Computed values

| Crystal | Symmetry | experimental value | Theory | Volume [A^3/atom] |
|---|---|---|---|---|
| In2RhSm | Cmcm, no. 63 | volume = 21.79 Å³/atom (diffraction) | r2SCAN | 22.1 |
| BiLiK2 | Cmcm, no. 63 | - | r2SCAN+rVV10 | 36.6 |
| Li2Cs2TeSe | P4mm, no. 99 | - | r2SCAN+rVV10 | 31.3 |
| Cs2GeP2 | Ibam | - | r2SCAN+rVV10 | 33.6 |
| PuScBr4 | P-1, no. 2 | - | r2SCAN+rVV10 | 29.9 |
| V6O5F19 | P1, no. 1 | - | r2SCAN+U+rVV10 | 12.3 |
| ErCeTe3 | Cmcm, no. 63 | - | r2SCAN+rVV10 | 32.6 |
| PuLiF4 | I41/a, no. 88 | - | r2SCAN | 13.2 |
| Nb2Sr4O9 | P1, no. 1 | - | r2SCAN | 16.1 |
| Sc2GaSb | Cmcm | - | r2SCAN | 22.8 |
| Hg2AgCs3Cl8 | P-3m1, no. 164 | - | r2SCAN+rVV10 | 32.1 |
| Ca3Ni4Al7 | C2/m | - | r2SCAN | 17.1 |
| NbW4Ir5 | P4/mmm | - | r2SCAN | 15.1 |
| In3AgBa | Cmcm, no. 63 | - | r2SCAN | 28.2 |
| Ru4MnHf5 | P4/mmm, no. 123 | - | r2SCAN | 16.6 |
| Cs2Zn2S3 | C2/m | - | r2SCAN+rVV10 | 26.8 |